First-principles data

r2SCAN+rVV10 predicts that rhombohedral Ag1 Cs3 Se2 (R-3c, No. 167) has an atomic volume of 43.6 Å³/atom.
r²SCAN gives NbAsO4 (P21) an atomic volume of 16.6 Å³/atom.
r2SCAN+rVV10 gives tetragonal Cl6 Cu1 Hg1 Rb2 (I4/mmm, No. 139) an atomic volume of 26.7 Å³/atom.
r²SCAN gives Al2(SeO4)3 (R-3) an atomic volume of 13.1 Å³/atom.
r²SCAN predicts that Y5Ni2Ag (I4/mcm) has an atomic volume of 24.1 Å³/atom.
r²SCAN predicts that monoclinic Al9 Ca2 Pt3 (C2/c, No. 15) has an atomic volume of 16.9 Å³/atom. Experimentally, Al9 Ca2 Pt3 (Cmcm) has a volume of 16.90 Å³/atom (293 K, diffraction).
r²SCAN predicts that tetragonal In1 Sr5 Zn2 (I4/mcm, No. 140) has an atomic volume of 37.0 Å³/atom.
r²SCAN predicts that orthorhombic Al3 Cu2 Ni1 Y1 Zr2 (Amm2, No. 38) has an atomic volume of 17.0 Å³/atom.
r2SCAN+rVV10 gives Sr3Au2Sb2 (C2/m) an atomic volume of 29.9 Å³/atom.
r²SCAN gives CaBO2(OH) (P21) an atomic volume of 10.7 Å³/atom. Experiment gives CaBO2(OH) (P21/c) a volume of 10.61 Å³/atom (diffraction).
r²SCAN predicts that Ta2NbMo3 (P4/mmm) has an atomic volume of 16.6 Å³/atom.
r²SCAN predicts that tetragonal Ca2 Ni1 Pt4 Sb3 (P-4m2, No. 115) has an atomic volume of 21.1 Å³/atom.
r²SCAN predicts that tetragonal In1 Ir1 Mg2 (I-4m2, No. 119) has an atomic volume of 17.4 Å³/atom.
r²SCAN gives orthorhombic Ge1 K2 O4 Zn1 (Pca21, No. 29) an atomic volume of 15.2 Å³/atom.
r2SCAN+U predicts that triclinic As1 Cu2 O4 (P-1, No. 2) has an atomic volume of 12.6 Å³/atom.
r²SCAN predicts that monoclinic Au1 Ca1 Ga1 In1 (C2/m, No. 12) has an atomic volume of 21.6 Å³/atom.
r2SCAN+rVV10 gives triclinic C14H14F3NO2 (P-1, No. 2) an atomic volume of 8.9 Å³/atom.
r²SCAN gives Sc4C2F (R-3m) an atomic volume of 15.0 Å³/atom.
r²SCAN predicts that orthorhombic Ca2 Ni5 Zn5 (Pmmm, No. 47) has an atomic volume of 14.9 Å³/atom.
r²SCAN predicts that rhombohedral Ag2 Al1 Ba1 (R-3m, No. 166) has an atomic volume of 26.9 Å³/atom.
r2SCAN+U gives triclinic Ca1 Cl8 Li2 Np1 (P-1, No. 2) an atomic volume of 27.6 Å³/atom.
r2SCAN+rVV10 predicts that tetragonal Ca4 La2 O2 Sb3 (I4/mmm, No. 139) has an atomic volume of 25.8 Å³/atom.
r²SCAN gives orthorhombic Ag4 La3 Si4 (Immm, No. 71) an atomic volume of 22.0 Å³/atom.
r²SCAN predicts that tetragonal Cs1 Sn1 (I41/acd, No. 142) has an atomic volume of 47.1 Å³/atom. Measurements on it find a volume of 45.51 Å³/atom (295 K, diffraction).